Simulation summary

calcium niobium nitride Ca2NbN3 in C2/c, no. 15 by HSE → energy of formation -1.28 eV/atom
La4Pd2Sn5 intermetallic in C2/m, no. 12 by r²SCAN → density of states within about 0.4 eV of the Fermi level 0.468 states/eV per atom
indium gold antimonide InAu2Sb in P-6m2, no. 187 by r²SCAN → density of states within about 0.2 eV of the Fermi level 0.326 states/eV per atom, mean Fermi velocity 9.691 10⁵ m/s
strontium chromium fluoride SrCrF5 in C2/c, no. 15, chlorine on the fluorine site (site 3 of 3), 1 of 20 replaced by PBEsol+DMFT → largest lasting moment of a d shell in the paramagnet 2.946 μB, largest instantaneous moment of a d shell 3.042 μB
K2GeCl6 in I4/m, neutral K vacancy, 36-atom cell, from the pure elements by GGA-PBEsol → defect formation energy 5.14 eV
Ga2Al6As5Sb3 in Cm, neutral Sb-on-As antisite (site 3 of 5), 48-atom cell by GGA-PBEsol (remark: doubtful: it relaxed to a cell whose proportions differ from the given one's by over 8%) → calculated gap between filled and empty levels 0.074 eV
Pd8NiPt3 in P1 by r²SCAN → density of states within about 0.4 eV of the Fermi level 1.284 states/eV per atom, spin polarisation near the Fermi level -32.34 %, largest spin moment on one atom 1.278 μB
TaFeCo4 intermetallic in F-43m, no. 216, scandium on the tantalum site, 1 of 4 replaced by HSE → density of states within about 0.4 eV of the Fermi level 0.390 states/eV per atom, spin polarisation near the Fermi level -19.49 %, net spin moment of the cell 36.61 μB, largest spin moment on one atom 3.345 μB
Ti5Re3 intermetallic in Pmm2, no. 25 by BLYP → density of states within about 0.4 eV of the Fermi level 1.225 states/eV per atom
B20 TcSi, lead on the silicon site, 1 of 16 replaced by DFT-LDA → density of states within about 0.4 eV of the Fermi level 0.706 states/eV per atom
yttrium bismuth oxide YBiO3 in C2/c, no. 15 by HISS → calculated widest gap near the Fermi level 4.878 eV, calculated gap between filled and empty levels 4.878 eV; vs lab value: YBiO3 (defective fluorite-type cubic, Fm-3m): smallest direct gap 3.6 eV (film, spectroscopic ellipsometry and optical transmission)
Pb3S2Se(010) surface in P21/m, no. 11, 9.0 Å thin film by MACE-MPA-0 (machine-learned potential) → surface energy 0.22 J/m2
YTi2Ir2 intermetallic in I4/mmm, no. 139, (100) surface, 8.4 Å thin film by r2SCAN+SOC → surface energy 1.91 J/m2
ZrSeTe in P21/m, no. 11, two-dimensional (2D) nanosheet, 1L by HSE06+D3(BJ) → calculated band gap 0.37 eV
titanium vanadium germanide Ti2VGe2 in P4/mbm, no. 127, neutral germanium on the vanadium site, supercell of 30 atoms by r²SCAN → mean outward shift of the defect site's first shell of neighbours 0.092 Å, largest shift of a host atom 0.093 Å
RhAl3 intermetallic in Pnma, no. 62 by optPBE-vdW → density of states within about 0.4 eV of the Fermi level 0.324 states/eV per atom
BaYPd2Ga2 intermetallic in P-3m1, no. 164, (11-20) surface, 4.5 Å thin film by r2SCAN+SOC → work function 3.33 eV
In2SeS in Imm2, no. 44 by mTASK → hole mass (harmonic mean over directions) 0.424 m_e
ZrAg4 intermetallic, (110)-cut slab, roughly 14 Å in thickness, a {210} face of the cubic parent, outermost silver substituted with copper by GGA-PBEsol → calculated band gap 0.00 eV
LaNiCuGa intermetallic in R3m, no. 160, (11-20) surface, 8.4 Å thin film by HSE → density of states within about 0.2 eV of the Fermi level 0.585 states/eV per atom
francium ruthenium fluoride FrRuF6 in R-3m, no. 166, (11-20) surface, 12.2 Å thin film by HISS → ionization energy 10.56 eV
RaLi2GeTeSe3 in Cm, no. 8 by r²SCAN → mean electron mass 0.41 m_e
CaAu2AgZn2 in P-3m1, Ga substituting for Zn, 1 in 12 by HISS → density of states within about 0.4 eV of the Fermi level 0.306 states/eV per atom
Pd5AgSi in P4/mmm, Cd substituting for Ag, 1 in 4 by GGA-PBEsol → density of states within about 0.4 eV of the Fermi level 0.544 states/eV per atom
Fe4Ni intermetallic, (10-11)-cut slab, t_film ≈ 8 Å, surface ∥ parent {733}_cubic by r²SCAN → density of states within about 0.2 eV of the Fermi level 0.793 states/eV per atom, spin polarisation near the Fermi level -61.26 %, largest spin moment on one atom 3.107 μB
strontium manganese fluoride SrMn2F6 in P-31m, no. 162, (10-11) surface, 7.0 Å thin film by HSE → mean distance to the nearest neighbour 2.095 Å, distance between the film's outermost nuclei 5.831 Å, shortest distance between two atoms 2.001 Å
tantalum niobium vanadium carbide TaNb2VC2 in P3m1, no. 156, (11-20) surface, 6.1 Å thin film by rev-vdW-DF2 → calculated band gap 0.00 eV
Ni6SiGe in Fm-3m, no. 225 by MACE-MPA-0 (machine-learned potential) → energy of formation -0.35 eV/atom
TiFe4In intermetallic in F-43m, no. 216, neutral titanium vacancy, supercell of 24 atoms by r²SCAN (remark: doubtful) → mean outward shift of the defect site's first shell of neighbours -0.004 Å, largest shift of a host atom 0.089 Å
Ti3MnCr4 intermetallic in Im-3m, no. 229 by DFT-LDA (remark: doubtful: it includes the strain energy of another functional's geometry) → energy of mixing from Ti3Cr5 and Ti3Mn5 in the Im-3m structure 26.22 meV/atom
Ba2Mg3Zn intermetallic in R-3m, no. 166, neutral barium vacancy, vs. pure elements, 24 atoms/cell by r²SCAN → defect formation energy 1.21 eV
cubic aluminium arsenide, copper on the aluminum site, 1 of 16 replaced by TASK (remark: doubtful: the moment doesn't fit the electron count, so bands are partly filled on this k-mesh) → net spin moment of the cell 0.876 μB, largest spin moment on one atom 0.221 μB